Computed values

crystal  space group  case  functional  remark  result  expt.
Al2 Mo1 Ti3  P-3m1, #164  [0001] axis strained uniaxially by -0.75%  EAM (force field)  -  average volume per atom 17.6 Å³ per atom  -
Al5 Mn3  Cmmm, #65  -  AM05  -  density of states within about 0.4 eV of the Fermi energy 0.560 states/eV per atom; maximum site-projected spin moment 2.386 μB  -
Cl2 O1 Se1  P2_1/m, #11  1.5 GPa  r2SCAN+D3(BJ)  -  median energy of optical excitations 5.914 eV  -
Fe2 Mn1 Ni8  C2/m, #12  [100] axis strained uniaxially by +1.2%  PET-OMat-S (machine-learned potential)  -  average volume per atom 11.2 Å³ per atom  -
hcp Ta  P6_3/mmc, #194  -  WC  -  average volume per atom 18.2 Å³ per atom  Ta (P-421m): volume = 18.44 Å³/atom (295 K, diffraction)
Rh8Cu  I4/mmm  -  r2SCAN  doubtful: it includes the strain energy of another functional's geometry  formation energy 0.06 eV per atom  -
Au1 Mn1 Se4  P2/m, #10  parallel spin alignment  LDA  -  net magnetic moment μ 0.33 Bohr magnetons per atom  -
S2 Se3 Te1 Zn6  Pm, #6  -  r2SCAN  -  hole conductivity effective mass (directional harmonic mean) 0.343 mₑ  -
As2 Ni8 P1  C2/m, #12  -  r2SCAN+rVV10  -  average volume per atom 11.3 Å³ per atom  -
In3 Pd2 Pt1 Ta3  P-62m, #189  -  r2SCAN  -  crystal density 13.52 g/cm^3; mean nearest-neighbour distance 2.781 Å; cell parameter a 7.742 Å; lattice parameter c 3.065 Å; average nearest-neighbor distance at the 13-coordinate Ta site 2.980 Å  -
Pu1 Si2  Cmmm, #65  -  PET-OMat-S (machine-learned potential)  -  K0 80 GPa  -
As2 La8 S3 Sb3  C2/m, #12  [001] axis strained uniaxially by -0.5%  PBEsol  -  average volume per atom 29.0 Å³ per atom  -
Ag1 H4 K3  Imm2, #44  -  r2SCAN  -  electron band mass 0.70 mₑ  -
Bi1 Sb1 Sr1 Zn1  I4/mmm, #139  -  PBEsol  -  formation energy -0.54 eV per atom  -
Cl6 Cs1 I1  R-3, #148  -  DD-r2SCANH  -  strong optical absorption onset E_onset at 10 μm⁻¹ 4.460 eV; reflectance at 589 nm 12.10 %; n at 589 nm 2.067; imaginary refractive index (589 nm) 0.000; n at 193 nm 3.013; imaginary refractive index (193 nm) 1.106  -
Cd1 Cu6 In1  P-6m2, #187  -  PBEsol  -  formation energy 0.02 eV per atom  -